Simulation summary

bcc Co by optB86b-vdW -> DOS near EF (about ±0.2 eV) 1.518 states/eV per atom, average Fermi velocity 3.084 10⁵ m/s, spin polarization near the Fermi level -81.43 %, maximum atom-resolved spin moment 1.693 μB [experiment: Co (Im-3m): ordered moment = 1.7 μB (film, for Co)]
hexagonal CdTe in P63/mmc, hexagonal by RPBE -> DOS near EF (about ±0.2 eV) 0.201 states/eV per atom, average Fermi velocity 4.181 10⁵ m/s